Formula  Symmetry  Case  Functional  Average volume per atom [Å³ per atom]  measured
beta-indium monoselenide  -  -  SevenNet-0+D3(BJ) (machine-learned potential)  30  -
hexagonal-diamond Ge  P63/mmc  +1.2% biaxial strain in the (0001) plane  PBE  25  unstrained Ge (Fd-3m): volume 22.63 Å³/atom (diffraction)